SnHPO4 (P21/c): calculated and measured properties

Volume. Calculations give 12.55 Å³/atom with r²SCAN+rVV10. Measurements give 12.88 Å³/atom (diffraction).

Density. Calculations give 4.06 g/cm³ with r²SCAN+rVV10. Measurements give 4 g/cm³.